Ag3Ca2BaO6 in C2/m, lattice parameters set to BaSr2Ag3O6 values
functional: SOGGA
calculated E_g: 0.00 eV

Hg2ZnTe3 in P-3m1
functional: rVV10
remark: doubtful: it includes the strain energy of another functional's geometry
enthalpy of formation: -0.03 eV atom⁻¹

Ag3AuCd2O8 in P-1, -2.4% biaxial strain in the (010) plane
functional: DFT (PBEsol)
energy difference ΔE with respect to the unstrained lattice: 8.584 meV/atom
mean in-plane stress (negative in compression): -4.543 GPa

C4H6O2S2 in P-1, P = 4.5 GPa
functional: PET-MAD-S 1.6+D3(BJ) (machine-learned potential)
mean atomic volume: 8.7 Å^3/atom
measured: C4H6O2S2 (P-1) at ambient pressure: volume 10.92 Å³/atom (153 K, diffraction)

HgZnPd12Fe2 in I4/mmm, spins antiparallel between neighbouring (101) planes
functional: r2SCAN meta-GGA
net magnetization: 0.00 μB/atom

GaNb3N in Cmcm
functional: SCAN+rVV10
calculated E_g: 0.00 eV

TaTlCsCl6 in P3m1, (0001) biaxial strain, ε = +3%
functional: r2SCAN meta-GGA
mean atomic volume: 30.5 Å^3/atom

AlPd2 in Pnma
functional: r2SCAN meta-GGA
density of states N(E) averaged over approximately E_F ± 0.4 eV: 0.362 states/eV per atom

Cu3BS4 in I-42m
functional: r2SCAN meta-GGA
enthalpy of formation: -0.42 eV atom⁻¹

Sn2RbCsO3 in R-3m
functional: DFT-LDA
mean atomic volume: 22.8 Å^3/atom

VNbO4 in Pmc2_1
functional: DFT (PBEsol)
density of states N(E) averaged over approximately E_F ± 0.4 eV: 0.552 states/eV per atom
degree of spin polarisation around E_F: 77.96 %
G_H: 23.50 GPa
isotropic Young's modulus in the Voigt–Reuss–Hill (VRH) scheme: 63.25 GPa
largest atomic spin magnetic moment: 1.359 Bohr magnetons
Hill-averaged Poisson ratio: 0.346

NbSn2LaO6 in R-3
functional: SevenNet-0 (machine-learned potential)
enthalpy of formation: -2.22 eV atom⁻¹

Sc2GaF9 in P-3m1, -3.6% uniaxial strain along [0001], other dimensions held
functional: HSE06 hybrid DFT
remark: doubtful
hole effective mass (harmonic mean over directions): 2.953 m_0

beta-tridymite SiO2 in P6_3/mmc, [1-100]–[0001] shear strain: +3.6%
functional: HSE06 hybrid DFT
calculated E_g: 7.17 eV
measured: unstrained SiO2 (phase not stated): band gap 9.0 eV (300 K)

Zn3MgS3Te in P3m1, [0001]–[1-100] shear strain: +2.25%
functional: r2SCAN meta-GGA
calculated E_g: 0.84 eV

Ti5Co4Pt in P4/mmm
functional: r2SCAN meta-GGA
mean atomic volume: 13.8 Å^3/atom

NiGe in P6_3/mmc
functional: MS2
density of states N(E) averaged over approximately E_F ± 0.2 eV: 0.454 states/eV per atom
average band velocity magnitude at E_F: 7.078 10⁵ m/s

In6IrO12 in R-3
functional: DFT (PBEsol)
mean atomic volume: 12.3 Å^3/atom

GaCdPSe in R3m
functional: DFT (PBEsol)
calculated E_g: 0.60 eV

Ni5Co2Mn5 in C2/m
functional: PET-OMat-S (machine-learned potential)
G_H: 85.21 GPa
isotropic Young's modulus in the Voigt–Reuss–Hill (VRH) scheme: 217.8 GPa
Hill-averaged Poisson ratio: 0.278
polycrystalline longitudinal sound velocity: 5.729 km/s
S-wave velocity of the polycrystalline material: 3.177 km/s
Debye characteristic temperature from elastic data: 470.3 K

Ti2VCr2N5 in R3m
functional: r2SCAN meta-GGA
remark: doubtful
density of states N(E) averaged over approximately E_F ± 0.2 eV: 0.413 states/eV per atom
degree of spin polarisation around E_F: -37.37 %
largest atomic spin magnetic moment: 2.583 Bohr magnetons

TiHfSr3O7 in I4mm
functional: PBE0
calculated direct band gap: 4.328 eV

WS2, sheet
functional: PET-OMat-S (machine-learned potential)
lowest ω_opt(Γ) (< 0 if imaginary): 287.6 1/cm

Mg3Cd3S4Se2 in P3m1, -3% biaxial strain in the (0001) plane
functional: GLLB-SC
calculated E_g: 2.54 eV